Relaxed structures from a DFT study of Li on Pb's site in PbZrO3 (Pbam)

They can include metastable forms and reference structures, such as a clean host or a free molecule. Learned potentials proposed many of the starting structures, and made any amorphous part.

A periodic cell (LiO48Pb15Zr16, charge -1), relaxed in r2SCAN with forces of up to 0.16 eV/Å left:
80
Lattice="-5.9157 0 8.2202 5.9157 0 8.2202 0 11.8259 0" pbc="T T T"
O 0.203 2.792 1.751
O -0.17 8.979 1.812
Zr 1.412 4.401 2.023
Zr -1.414 7.366 2.057
O -0.005 5.887 2.168
O -0.017 11.786 2.458
Pb 1.158 1.452 4.103
O -1.291 1.844 4.109
O 1.606 4.07 4.093
Pb 1.815 7.363 4.072
O -1.627 7.733 4.107
O 1.348 9.977 4.109
Pb -1.148 10.378 4.11
Pb -1.82 4.42 4.159
O -2.972 5.923 5.787
O 2.938 5.92 5.793
O 0.006 11.818 5.79
O -0.03 5.877 6.025
O -2.922 11.808 5.951
O 2.975 11.819 5.989
Zr 1.432 4.44 6.149
Zr 1.558 10.358 6.148
Zr -1.537 1.467 6.165
Zr 4.416 1.471 6.18
Zr -1.425 7.372 6.16
Zr -4.368 10.391 6.179
O -2.715 3.134 6.337
O 0.207 2.805 6.404
O 3.148 3.086 6.38
O -3.138 8.735 6.392
O 2.791 8.738 6.422
O -0.17 8.986 6.419
O -1.182 1.149 8.217
O 4.681 1.147 8.217
Pb 1.226 1.537 8.215
Li -5.356 1.974 8.221
Pb -1.74 4.39 8.217
Pb 4.159 4.388 8.214
O -4.101 4.769 8.216
O 1.782 4.751 8.217
O -1.777 7.044 8.218
O 4.132 7.024 8.217
Pb -4.171 7.46 8.219
Pb 1.761 7.456 8.22
Pb -1.175 10.277 8.22
Pb 4.754 10.308 8.22
O -4.704 10.629 8.217
O 1.191 10.689 8.215
O 0.211 2.802 10.032
O -3.134 8.739 10.04
O 2.797 8.745 10.011
O -0.165 8.982 10.014
O -2.711 3.139 10.099
O 3.153 3.09 10.055
Zr -1.539 1.466 10.269
Zr 4.415 1.468 10.252
Zr 1.431 4.442 10.286
Zr -1.424 7.372 10.277
Zr -4.369 10.391 10.257
Zr 1.556 10.36 10.285
O 2.969 -0.001 10.445
O -0.035 5.871 10.409
O -2.928 11.814 10.485
O -2.979 5.928 10.646
O 2.936 5.924 10.643
O 0.006 11.819 10.645
Pb 1.158 1.454 12.325
O -1.292 1.847 12.325
O 1.607 4.069 12.339
Pb -1.816 4.426 12.272
O -1.627 7.735 12.328
O 1.349 9.977 12.324
Pb -1.147 10.377 12.327
Pb 1.811 7.357 12.373
O -0.013 11.789 13.976
O 0.001 5.893 14.265
Zr 1.411 4.399 14.409
Zr -1.413 7.367 14.378
O -0.175 8.984 14.619
O 0.201 2.795 14.685

A periodic cell (LiO48Pb15Zr16, charge +1), relaxed in r2SCAN:
80
Lattice="-5.9157 0 8.2202 5.9157 0 8.2202 0 11.8259 0" pbc="T T T"
O -0.124 2.221 0.823
O -0.12 8.935 1.735
O -0.147 5.71 2.084
Zr -1.401 7.353 2.062
Zr -1.57 1.387 2.22
O -0.093 11.743 2.497
O -1.242 1.912 4.145
O 1.379 4.035 4.064
Pb -1.778 4.459 4.131
O -1.586 7.679 4.112
O 1.357 10.017 4.132
Pb 1.822 7.53 4.208
Pb -1.108 10.296 4.198
Pb 1.25 1.472 4.349
O 2.901 5.947 5.761
O -3.036 5.987 5.83
O -0.044 11.782 5.816
O -3.013 0.101 6.026
O 2.89 0.132 6.102
Zr 1.425 4.449 6.147
O -0.08 5.833 6.111
Zr -1.537 1.479 6.205
O 3.237 3.196 6.23
Zr -4.478 4.382 6.227
Zr -1.43 7.376 6.191
Zr -4.373 10.399 6.169
Zr 1.559 10.375 6.214
O 0.309 2.713 6.383
O -2.672 3.184 6.358
O 2.811 8.754 6.392
O -0.134 8.973 6.397
O -3.067 8.829 6.477
Li -4.948 1.199 7.721
O -1.166 1.178 8.229
Pb -1.718 4.43 8.195
O 1.77 4.685 8.223
O -4.123 4.798 8.223
O -1.76 7.026 8.249
O 4.12 7.029 8.213
Pb -4.167 7.517 8.216
Pb -1.22 10.3 8.226
O 1.186 10.697 8.238
O -4.723 10.863 8.229
O 4.782 1.387 8.295
Pb 1.237 1.516 8.293
Pb 4.214 4.402 8.305
Pb 1.765 7.42 8.278
Pb 4.79 10.255 8.257
O -2.899 3.054 10.032
O -3.112 8.801 10.012
O 2.825 8.764 10.028
O -0.159 8.998 10.037
O 0.181 2.806 10.098
Zr -1.596 1.51 10.248
O 3.226 3.137 10.166
Zr 1.419 4.453 10.29
Zr -4.327 4.583 10.313
Zr -1.412 7.421 10.289
Zr 1.53 10.338 10.305
Zr -4.378 10.443 10.258
O 2.896 0.038 10.404
O -0.027 5.913 10.438
O -2.902 11.796 10.5
O 2.881 5.985 10.609
O -0.028 11.81 10.64
O -3.018 5.982 10.658
Pb -1.18 10.452 12.248
Pb 1.157 1.547 12.292
O -1.328 1.816 12.311
O 1.599 4.121 12.346
Pb 1.802 7.323 12.333
O -1.641 7.753 12.348
O 1.323 10.013 12.356
Pb -1.617 4.515 12.561
O -0.072 11.781 14.082
O -0.124 5.774 14.199
Zr -1.483 1.518 14.303
Zr -1.402 7.397 14.407
O 0.285 2.7 14.512
O -0.088 8.92 14.768

A periodic cell (LiO48Pb15Zr16, charge +3), relaxed in r2SCAN with forces of up to 0.12 eV/Å left:
80
Lattice="-5.9157 0 8.2202 5.9157 0 8.2202 0 11.8259 0" pbc="T T T"
O -0.33 2.761 0.763
O -0.104 8.833 1.661
O -0.377 5.392 1.834
Zr -1.489 7.356 2.074
Zr -1.555 1.377 2.183
O -0.08 11.767 2.432
O -1.274 1.891 4.106
O 1.445 4.048 4.086
Pb 1.778 7.527 4.112
O -1.387 7.572 4.074
O 1.364 10.03 4.14
Pb -1.762 4.473 4.197
Pb -1.06 10.287 4.212
Pb 1.268 1.462 4.348
O 2.862 5.975 5.708
O -3.032 6.003 5.784
O -0.071 11.755 5.819
O -3.065 0.156 6.045
O 2.849 0.237 6.142
Zr -1.524 1.479 6.203
Zr -4.467 4.374 6.231
Zr 1.438 4.485 6.15
O -0.108 5.761 6.179
Zr -1.417 7.392 6.179
Zr -4.351 10.366 6.163
Zr 1.593 10.391 6.227
O -2.599 3.237 6.32
O 0.397 2.688 6.351
O -3.027 8.817 6.4
O -0.074 8.947 6.402
O 2.894 8.808 6.537
O 3.48 3.364 6.681
Li -4.864 1.057 7.529
O -1.174 1.194 8.23
Pb -1.684 4.463 8.182
O -4.073 4.82 8.193
O 4.083 6.67 8.168
O -1.731 7.02 8.241
Pb -4.19 7.49 8.204
Pb 1.67 7.471 8.248
Pb 4.807 10.24 8.233
Pb -1.189 10.34 8.232
O 1.185 10.717 8.242
O -4.65 10.793 8.218
Pb 1.245 1.511 8.311
O 1.772 4.769 8.278
O 5.111 1.513 8.35
Pb 4.028 4.483 8.533
O 2.915 8.785 9.917
O -2.967 3.001 10.028
O -0.092 8.928 10.006
O 3.158 3.164 10.062
O -3.115 8.775 10.055
O 0.131 2.813 10.154
Zr -4.36 10.44 10.236
Zr -1.6 1.506 10.268
Zr -4.369 4.479 10.259
Zr -1.456 7.452 10.27
Zr 1.528 10.342 10.316
O 2.889 0.082 10.385
Zr 1.327 4.473 10.351
O -2.89 11.766 10.51
O -0.15 5.861 10.595
O -3.114 5.962 10.619
O 2.786 6.025 10.629
O -0.057 11.769 10.625
Pb 1.202 1.566 12.339
O 1.651 4.085 12.341
Pb -1.196 10.499 12.28
O -1.436 1.827 12.375
Pb -1.619 4.608 12.443
Pb 1.645 7.245 12.418
O -1.67 7.751 12.352
O 1.31 10.031 12.35
O -0.08 5.794 14.109
O -0.1 11.777 14.191
Zr -1.442 1.557 14.356
O 0.403 2.642 14.432
Zr -1.44 7.369 14.377
O -0.082 8.866 14.79

A periodic cell (LiO48Pb15Zr16, charge +2, atomic moments summing to 0.9 μB), relaxed in r2SCAN:
80
Lattice="-5.9157 0 8.2202 5.9157 0 8.2202 0 11.8259 0" pbc="T T T"
O -0.2 2.315 0.735
O -0.122 8.915 1.713
O -0.176 5.654 2.061
Zr -1.417 7.343 2.079
Zr -1.575 1.374 2.223
O -0.083 11.78 2.457
O -1.274 1.917 4.136
O 1.472 4.028 4.089
O -1.558 7.674 4.111
O 1.348 10.032 4.128
Pb -1.777 4.479 4.174
Pb 1.819 7.535 4.176
Pb -1.097 10.285 4.205
Pb 1.254 1.451 4.345
O 2.884 5.967 5.747
O -3.039 5.988 5.824
O -0.059 11.776 5.815
O -3.041 0.124 6.033
O 2.855 0.18 6.093
Zr 1.421 4.471 6.147
O -0.093 5.814 6.115
Zr -1.536 1.476 6.204
Zr -4.481 4.364 6.236
Zr -1.432 7.385 6.197
Zr -4.372 10.389 6.167
Zr 1.565 10.377 6.216
O 0.341 2.711 6.366
O -2.647 3.203 6.361
O 3.339 3.267 6.396
O 2.844 8.774 6.433
O -0.119 8.971 6.39
O -3.056 8.831 6.467
Li -4.899 1.195 7.697
O -1.162 1.182 8.226
Pb -1.712 4.428 8.201
O 1.794 4.731 8.239
O -4.125 4.791 8.224
O 4.106 6.886 8.211
O -1.75 7.027 8.248
Pb -4.183 7.505 8.212
Pb -1.215 10.317 8.223
Pb 4.794 10.253 8.248
O 1.189 10.706 8.237
O -4.715 10.863 8.221
O 4.792 1.372 8.295
Pb 1.244 1.508 8.288
Pb 4.13 4.429 8.349
Pb 1.74 7.433 8.268
O -2.915 3.041 10.013
O -3.115 8.797 10.03
O 2.853 8.767 9.982
O -0.148 8.993 10.031
O 0.179 2.813 10.109
O 3.244 3.17 10.094
Zr -1.594 1.512 10.248
Zr -4.372 10.445 10.243
Zr 1.394 4.467 10.316
Zr -4.325 4.569 10.313
Zr -1.418 7.429 10.279
Zr 1.531 10.331 10.306
O 2.874 0.064 10.425
O -0.041 5.912 10.471
O -2.901 11.793 10.494
O 2.865 5.993 10.637
O -0.037 11.804 10.647
O -3.026 5.98 10.652
Pb -1.19 10.447 12.232
Pb 1.173 1.533 12.299
O -1.384 1.842 12.322
O 1.63 4.098 12.345
Pb 1.775 7.307 12.356
O -1.635 7.744 12.351
O 1.326 10.005 12.353
Pb -1.626 4.535 12.543
O -0.097 11.757 14.081
O -0.129 5.751 14.204
Zr -1.463 1.503 14.296
Zr -1.412 7.381 14.394
O 0.329 2.655 14.49
O -0.083 8.89 14.793

A periodic cell (LiO48Pb15Zr16, charge -1), relaxed in r2SCAN with forces of up to 0.17 eV/Å left:
80
Lattice="-5.9157 0 8.2202 5.9157 0 8.2202 0 11.8259 0" pbc="T T T"
O 0.096 2.913 1.678
O -0.22 9.048 1.867
Zr -1.489 1.467 2.068
Zr 1.419 4.413 2.079
Zr -1.411 7.387 2.052
O 0.041 5.947 2.2
O 0.088 0.084 2.48
Li 0.562 1.103 4.108
O -1.365 1.839 4.107
O 1.642 4.043 4.107
Pb -1.82 4.451 4.099
Pb 1.804 7.409 4.106
O -1.633 7.76 4.108
O 1.346 9.963 4.107
Pb -1.14 10.336 4.107
O 0.088 0.085 5.736
O -2.914 5.882 5.786
O 3 5.878 5.79
O 0.049 5.952 6.015
Zr -1.491 1.469 6.144
Zr 1.42 4.413 6.133
Zr 1.53 10.405 6.139
O 3.077 11.723 6.066
O -2.882 11.773 6.05
Zr 4.373 1.459 6.152
Zr -1.408 7.386 6.162
Zr -4.365 10.371 6.17
O -0.22 9.049 6.349
O -2.808 3.05 6.431
O -3.179 8.696 6.372
O 2.728 8.704 6.374
O 0.094 2.916 6.536
O 3.106 3.043 6.453
O -1.159 1.087 8.228
O 4.755 1.085 8.207
Pb -4.711 1.564 8.209
Pb 1.207 1.563 8.225
Pb -1.75 4.361 8.201
Pb 4.166 4.36 8.23
O -4.142 4.804 8.219
O 1.774 4.803 8.214
O -1.773 7.1 8.216
O 4.143 7.101 8.217
Pb -4.169 7.441 8.242
Pb 1.744 7.441 8.197
Pb -1.233 10.336 8.242
Pb 4.682 10.335 8.194
O -4.745 10.648 8.222
O 1.171 10.652 8.209
O 0.155 2.861 10.004
O -2.805 3.048 9.982
O 3.115 3.057 10.009
O -3.185 8.707 10.063
O 2.743 8.703 10.056
O -0.219 9.048 10.088
Zr -1.543 1.458 10.284
Zr 1.425 4.466 10.264
Zr -1.43 7.388 10.274
Zr -4.385 10.404 10.294
Zr 1.551 10.37 10.263
O 0.028 5.953 10.424
O -2.841 11.725 10.368
O 3.03 11.777 10.387
O 0.072 0.05 10.644
O -2.921 5.882 10.645
O 2.997 5.886 10.648
Pb 1.167 1.459 12.325
O -1.306 1.827 12.328
O 1.633 4.079 12.327
Pb -1.838 4.467 12.323
Pb 1.825 7.41 12.333
O -1.637 7.76 12.327
O 1.366 10.005 12.326
Pb -1.131 10.343 12.33
O 0.074 0.051 14.01
O 0.038 5.961 14.231
Zr 1.426 4.464 14.388
Zr -1.429 7.386 14.379
O -0.222 9.05 14.564
O 0.153 2.864 14.654

A periodic cell (LiO48Pb15Zr16, charge +1), relaxed in r2SCAN with forces of up to 0.15 eV/Å left:
80
Lattice="-5.9157 0 8.2202 5.9157 0 8.2202 0 11.8259 0" pbc="T T T"
O -0.226 9.024 1.82
Zr -1.403 7.331 2.022
O -0.036 5.808 2.142
O 0.075 0.182 2.359
O 0.732 3.112 3.3
Pb -1.698 4.288 3.94
Li 0.547 1.192 4.028
O -1.518 1.763 4.078
O 1.588 4.061 4.075
O -1.6 7.753 4.082
O 1.294 10.003 4.09
Pb 1.782 7.457 4.155
Pb -1.147 10.161 4.187
O 2.957 5.857 5.676
O 0.099 0.127 5.756
O -2.974 5.964 5.817
Zr -1.497 1.437 6.096
O 0.093 5.985 6.09
Zr 1.522 10.427 6.135
Zr 4.351 1.47 6.153
Zr 1.427 4.429 6.245
Zr -1.412 7.345 6.157
O -0.272 9.095 6.248
O -2.945 11.807 6.179
O 3.05 11.758 6.161
O 3.152 3.135 6.344
O 2.71 8.695 6.341
O -3.124 8.768 6.39
O -2.823 3.039 6.454
O 0.059 2.951 6.486
Pb -4.64 1.348 7.873
Pb -1.653 4.265 8.101
O -1.177 1.112 8.212
Pb 1.13 1.441 8.215
Pb 4.237 4.284 8.196
O -4.235 4.781 8.178
O 1.843 4.761 8.225
O -1.746 7.146 8.219
O 4.128 7.077 8.175
Pb -4.153 7.55 8.192
Pb 1.76 7.456 8.193
Pb 4.707 10.21 8.17
Pb -1.327 10.319 8.166
O -4.729 10.64 8.219
O 1.104 10.612 8.182
O 4.767 1.536 8.269
O -2.791 3.072 9.888
O 0.19 2.841 10.024
O 2.759 8.729 10.015
O 3.337 3.192 10.131
O -3.188 8.742 10.052
O -0.277 9.076 10.143
Zr -4.301 4.556 10.186
Zr 1.478 10.308 10.236
O 2.89 11.805 10.239
Zr 4.296 1.301 10.277
Zr -1.574 1.47 10.264
Zr 1.44 4.462 10.274
Zr -1.433 7.376 10.261
Zr -4.418 10.423 10.274
O -2.838 11.704 10.397
O 0.03 5.94 10.453
O 0.028 0.047 10.585
O 2.94 5.959 10.634
O -2.937 5.919 10.664
Pb -1.244 10.34 12.11
Pb 1.116 1.498 12.303
O -1.329 1.764 12.322
O 1.653 4.081 12.291
Pb 1.823 7.322 12.288
O -1.679 7.812 12.313
O 1.32 10.088 12.314
Pb -1.578 4.447 12.504
O -0.055 5.875 14.078
O 0.106 0.141 14.252
Zr 1.468 4.454 14.348
Zr -1.44 7.372 14.338
Zr 1.512 10.329 14.328
O 0.155 2.892 14.448
O -0.18 8.977 14.641

A periodic cell (LiO48Pb15Zr16, charge +3), relaxed in r2SCAN with forces of up to 0.13 eV/Å left:
80
Lattice="-5.9157 0 8.2202 5.9157 0 8.2202 0 11.8259 0" pbc="T T T"
O 0.293 2.653 1.832
O -0.108 8.96 1.835
Zr -1.413 7.335 2.047
O -0.038 5.801 2.261
O -0.165 11.764 2.445
Pb 0.961 1.484 3.709
Pb -1.782 4.418 4.043
O -1.283 1.864 4.076
O 1.527 3.607 4.108
O -1.599 7.713 4.102
O 1.255 9.944 4.099
Pb -1.211 10.186 4.125
Pb 1.627 7.353 4.186
O 0.495 0.415 5.594
O 3.009 5.883 5.636
O 3.404 11.401 5.669
O -2.91 5.868 5.851
O 0.132 5.99 5.93
O -2.64 11.672 6.014
Zr 1.464 4.373 6.134
Zr 1.594 10.342 6.096
Zr -1.472 1.539 6.183
Zr -1.398 7.346 6.165
Zr -4.218 10.458 6.245
O -3.189 8.671 6.343
O -0.241 9.12 6.312
O -2.809 3.019 6.356
O 3.085 2.969 6.422
O 2.691 8.655 6.388
O 0.027 3.019 6.585
Pb -1.686 4.382 8.137
O 4.608 1.125 8.189
Pb 1.26 1.542 8.177
Li -5.34 1.884 8.23
Pb 4.147 4.343 8.222
O 1.775 4.733 8.19
O -4.178 4.754 8.237
O -1.767 7.068 8.227
O 4.225 7.07 8.182
Pb -4.159 7.481 8.198
Pb -1.223 10.257 8.247
Pb 4.737 10.291 8.23
O -4.661 10.652 8.23
O 1.181 10.754 8.155
O -1.159 1.065 8.266
Pb 1.706 7.44 8.283
O 0.005 8.774 9.836
O 2.881 8.844 9.993
O -3.044 8.872 9.975
O 0.272 2.667 10.112
O 3.188 3.149 10.079
O -2.632 3.196 10.089
Zr 4.246 1.395 10.185
Zr -4.453 4.408 10.225
Zr -1.589 1.466 10.308
Zr 1.405 4.462 10.258
Zr -1.458 7.421 10.278
Zr -4.412 10.349 10.294
Zr 1.49 10.266 10.253
O 2.679 0.132 10.394
O -0.152 5.79 10.474
O 2.893 5.96 10.558
O -3.374 0.395 10.79
O -3.028 5.947 10.776
O -0.492 11.387 10.805
Pb -1.641 4.427 12.179
Pb 1.235 1.613 12.28
O -1.211 1.866 12.313
O 1.591 4.085 12.327
O -1.531 8.191 12.3
O 1.315 9.958 12.339
Pb 1.766 7.361 12.473
Pb -0.952 10.316 12.676
O 0.142 11.822 13.954
O 0.053 5.979 14.168
Zr -1.45 1.49 14.347
Zr 1.416 4.409 14.411
Zr -1.469 7.344 14.387
O -0.269 9.119 14.525
O 0.152 2.798 14.677

A periodic cell (LiO48Pb15Zr16, charge +3), relaxed in r2SCAN with forces of up to 0.14 eV/Å left:
80
Lattice="-5.9157 0 8.2202 5.9157 0 8.2202 0 11.8259 0" pbc="T T T"
O -0.062 8.968 1.765
O 0.336 2.632 1.867
Zr -1.39 7.355 2.05
O -0.032 5.804 2.242
O -0.153 11.799 2.413
Pb 0.973 1.512 3.726
O -1.285 1.885 4.082
O 1.568 3.64 4.116
Pb -1.771 4.448 4.053
O -1.56 7.755 4.098
O 1.273 9.98 4.089
Pb 1.653 7.367 4.2
Pb -1.211 10.235 4.167
O 0.499 0.436 5.584
O 3.04 5.905 5.64
O 3.422 11.423 5.672
O -2.883 5.919 5.841
O 0.158 6.026 5.934
O -2.633 11.699 5.999
Zr 1.485 4.398 6.141
Zr 1.612 10.366 6.1
Zr -1.465 1.57 6.188
Zr -1.378 7.379 6.168
O -2.795 3.058 6.348
O -0.234 9.171 6.299
Zr -4.218 10.494 6.271
O -3.174 8.72 6.371
O 2.702 8.678 6.381
O 3.088 2.98 6.453
O 0.045 3.042 6.577
O 4.645 1.131 8.21
Pb 1.267 1.572 8.19
Pb -1.66 4.414 8.15
Pb 4.185 4.357 8.223
O -4.151 4.804 8.23
O 1.801 4.772 8.19
O -1.738 7.088 8.228
O 4.239 7.103 8.179
Pb -4.152 7.45 8.19
Pb 4.694 10.291 8.248
O 1.207 10.779 8.156
O -4.66 10.886 8.245
O -1.151 1.093 8.26
Pb 1.731 7.453 8.3
Pb -1.21 10.284 8.258
Li -5.194 1.156 8.625
O 0.02 8.8 9.844
O -3.019 8.914 9.946
O 2.911 8.887 9.999
O 0.274 2.712 10.116
O -2.614 3.23 10.079
O 3.211 3.19 10.067
Zr 4.234 1.426 10.209
Zr -4.44 4.408 10.211
Zr -1.586 1.485 10.31
Zr 1.423 4.496 10.258
Zr -1.446 7.447 10.28
Zr 1.5 10.291 10.264
Zr -4.407 10.352 10.295
O 2.676 0.163 10.401
O -0.136 5.823 10.469
O 2.904 6.011 10.546
O -3.388 0.44 10.741
O -3.02 5.974 10.769
O -0.489 11.408 10.797
Pb -1.64 4.424 12.176
Pb 1.217 1.664 12.312
O -1.249 1.862 12.306
O 1.645 4.148 12.315
O -1.513 8.226 12.305
O 1.325 9.995 12.352
Pb 1.775 7.386 12.481
Pb -0.937 10.352 12.682
O 0.159 0.041 13.945
O 0.101 6.042 14.18
Zr -1.419 1.525 14.377
Zr 1.433 4.43 14.413
Zr -1.445 7.375 14.389
O 0.127 2.881 14.512
O -0.248 9.164 14.554

A periodic cell (LiO48Pb15Zr16, charge +1), relaxed in r2SCAN with forces of up to 0.16 eV/Å left:
80
Lattice="-5.9157 0 8.2202 5.9157 0 8.2202 0 11.8259 0" pbc="T T T"
O -0.151 8.915 1.75
O 0.226 2.715 1.893
Zr 1.384 4.361 2.013
Zr -1.431 7.343 2.069
O -0.049 5.832 2.172
O 0.002 11.792 2.359
Pb 1.136 1.472 4.026
O -1.345 1.767 4.107
O 1.64 4.058 4.094
Pb -1.727 4.391 4.114
Pb 1.805 7.353 4.098
O -1.635 7.749 4.098
O 1.358 9.983 4.09
Pb -1.196 10.424 4.146
O -2.974 5.82 5.683
O 2.988 5.859 5.8
O 0.048 11.815 5.807
O -0.021 5.878 5.994
O -2.815 11.701 5.997
Zr 1.409 4.411 6.138
Zr -1.435 7.358 6.132
Zr 1.541 10.342 6.144
O 3.083 11.693 6.064
Zr -1.545 1.459 6.163
Zr -4.464 4.392 6.209
Zr -4.352 10.403 6.166
Zr 4.352 1.455 6.25
O 0.169 2.806 6.401
O -2.755 3.078 6.445
O -3.196 8.695 6.385
O 2.741 8.669 6.389
O -0.197 8.968 6.401
O 3.086 3.01 6.467
O -1.132 1.115 8.231
O 4.775 1.122 8.205
Pb 1.224 1.456 8.225
Pb -1.731 4.375 8.208
Pb 4.178 4.368 8.176
O -4.158 4.775 8.193
O 1.76 4.767 8.212
O -1.789 7.011 8.194
O 4.12 7.006 8.215
Pb -4.19 7.408 8.244
Pb 1.736 7.461 8.179
Pb -1.224 10.253 8.169
O 1.166 10.686 8.233
O -4.78 10.781 8.185
Pb 4.659 10.268 8.253
Li -5.157 0.942 8.717
O 3.167 3.087 9.925
O -2.769 3.097 9.987
O -3.141 8.701 10
O 2.78 8.723 10.014
O -0.22 9.048 10.069
Zr -1.665 1.441 10.2
O 0.186 2.788 10.227
Zr 1.468 4.463 10.215
Zr 4.364 1.468 10.255
Zr -1.422 7.363 10.256
Zr -4.411 10.3 10.253
Zr 1.561 10.341 10.31
O -2.978 11.778 10.34
O 0.011 5.886 10.443
O 2.984 11.794 10.409
O -2.973 5.896 10.62
O 2.933 5.842 10.729
O 0.118 0.16 10.797
O -1.521 1.808 12.293
Pb 0.697 1.754 12.274
O 1.743 3.683 12.291
Pb -1.828 4.482 12.275
O -1.643 7.713 12.32
O 1.348 9.932 12.333
Pb 1.756 7.396 12.383
Pb -1.139 10.303 12.359
O 0.169 0.182 13.763
O 0.102 2.854 14.247
O 0.074 5.941 14.201
Zr -1.407 7.359 14.38
O -0.261 9.097 14.56

A periodic cell (LiO48Pb15Zr16, charge -1), relaxed in r2SCAN with forces of up to 0.14 eV/Å left:
80
Lattice="-5.9157 0 8.2202 5.9157 0 8.2202 0 11.8259 0" pbc="T T T"
O -0.196 9.033 1.802
O 0.149 2.851 1.994
Zr 1.421 4.395 2.024
Zr -1.4 7.37 2.051
O 0.071 5.962 2.155
O -0.006 11.814 2.466
Pb 1.816 7.375 4.033
Pb -1.149 10.396 4.025
Pb 1.111 1.543 4.081
O -1.371 1.801 4.125
O 1.662 4.104 4.113
O -1.607 7.748 4.105
O 1.325 9.992 4.091
Pb -1.803 4.362 4.186
O -3.012 5.96 5.794
O 2.927 5.964 5.802
O -0.075 11.767 5.827
O 2.911 0.046 6.01
O -0.059 5.846 6.038
O -3.081 0.108 6.058
Zr 1.536 10.364 6.127
Zr -1.555 1.442 6.174
Zr 4.366 1.481 6.164
Zr 1.438 4.46 6.158
Zr -1.424 7.372 6.15
Zr -4.38 10.338 6.164
O -2.672 3.184 6.325
O 0.236 2.79 6.357
O 3.185 3.139 6.401
O 2.838 8.793 6.434
O -3.068 8.799 6.461
O -0.114 8.931 6.46
Li -5.137 1.016 7.665
O -1.177 1.191 8.225
O 4.732 1.157 8.195
Pb 1.214 1.526 8.22
Pb -1.725 4.38 8.225
Pb 4.177 4.382 8.232
O -4.105 4.776 8.218
O 1.798 4.763 8.22
O -1.767 7.022 8.223
O 4.149 7.033 8.216
Pb -4.159 7.413 8.219
Pb 1.767 7.478 8.193
Pb -1.17 10.284 8.189
Pb 4.696 10.291 8.192
O 1.2 10.699 8.214
O -4.748 10.808 8.209
O 0.185 2.84 10.028
O 3.135 3.071 10.017
O -3.158 8.742 10.029
O 2.782 8.739 10.018
O -0.184 9.009 10.021
O -2.729 3.137 10.102
Zr 4.441 1.479 10.209
Zr -4.371 10.417 10.228
Zr -1.536 1.476 10.274
Zr 1.447 4.431 10.283
Zr -1.411 7.376 10.269
Zr 1.563 10.383 10.277
O 0.018 5.915 10.434
O 3.018 11.79 10.401
O -2.907 11.8 10.472
O 0.008 0.003 10.629
O 2.967 5.924 10.639
O -2.949 5.93 10.66
O -1.325 1.826 12.326
O 1.651 4.077 12.337
Pb -1.808 4.436 12.289
Pb 1.826 7.298 12.3
O -1.609 7.76 12.328
O 1.339 10.01 12.332
Pb -1.153 10.408 12.269
Pb 1.155 1.49 12.426
O -0.046 11.786 14.05
O -0.033 5.842 14.262
Zr 1.41 4.375 14.425
Zr -1.408 7.364 14.373
O 0.283 2.699 14.555
O -0.113 8.944 14.677

A periodic cell (LiO48Pb15Zr16, charge -1), relaxed in r2SCAN with forces of up to 0.15 eV/Å left:
80
Lattice="-5.9157 0 8.2202 5.9157 0 8.2202 0 11.8259 0" pbc="T T T"
O -0.136 8.93 1.738
O 0.245 2.694 1.862
Zr 1.396 4.35 1.996
Zr -1.42 7.345 2.05
O -0.032 5.832 2.159
O -0.037 11.782 2.369
Pb 1.142 1.458 4.006
O -1.338 1.797 4.1
O 1.63 4.05 4.087
Pb -1.831 4.43 4.124
Pb 1.813 7.305 4.12
O -1.621 7.736 4.095
O 1.322 9.982 4.088
Pb -1.167 10.383 4.157
O -2.947 5.897 5.765
O 2.977 5.87 5.775
O 0.006 11.815 5.791
O 0.02 5.909 5.992
O -2.901 11.753 5.955
O 3.009 11.76 6.012
Zr 1.429 4.41 6.141
Zr 1.55 10.357 6.141
Zr -1.555 1.454 6.154
Zr 4.428 1.458 6.208
Zr -1.42 7.359 6.155
Zr -4.391 10.391 6.192
O -2.758 3.1 6.34
O 0.159 2.823 6.406
O 3.1 3.027 6.426
O -3.187 8.702 6.376
O 2.754 8.696 6.388
O -0.212 9.005 6.389
O -1.19 1.139 8.201
O 4.713 1.12 8.227
Pb 1.199 1.519 8.198
Pb -1.74 4.354 8.199
Pb 4.159 4.359 8.185
O -4.116 4.77 8.201
O 1.783 4.756 8.203
O -1.783 7.012 8.2
O 4.128 7.018 8.206
Pb -4.184 7.383 8.205
Pb 1.749 7.45 8.227
Pb -1.181 10.271 8.232
Pb 4.685 10.268 8.229
O 1.19 10.663 8.206
O -4.756 10.796 8.213
Li -5.183 0.975 8.719
O 3.158 3.102 10.01
O -3.106 8.748 9.987
O 2.813 8.755 9.998
O -0.142 8.927 9.981
O 0.215 2.774 10.056
O -2.706 3.14 10.076
Zr -1.568 1.428 10.251
Zr 4.353 1.459 10.258
Zr 1.42 4.441 10.264
Zr -1.437 7.357 10.27
Zr -4.394 10.317 10.257
Zr 1.527 10.34 10.294
O -3.046 0.042 10.391
O 2.915 0.007 10.424
O -0.062 5.837 10.389
O -3.002 5.914 10.64
O 2.932 5.92 10.626
O -0.062 11.761 10.609
Pb -1.818 4.378 12.233
Pb 1.096 1.503 12.326
O -1.376 1.772 12.3
O 1.643 4.078 12.31
O -1.621 7.716 12.321
O 1.317 9.966 12.332
Pb 1.801 7.363 12.4
Pb -1.169 10.388 12.375
O -0.014 11.792 13.954
O 0.07 5.95 14.263
Zr 1.405 4.366 14.396
Zr -1.413 7.348 14.373
O 0.116 2.845 14.45
O -0.207 9.004 14.636
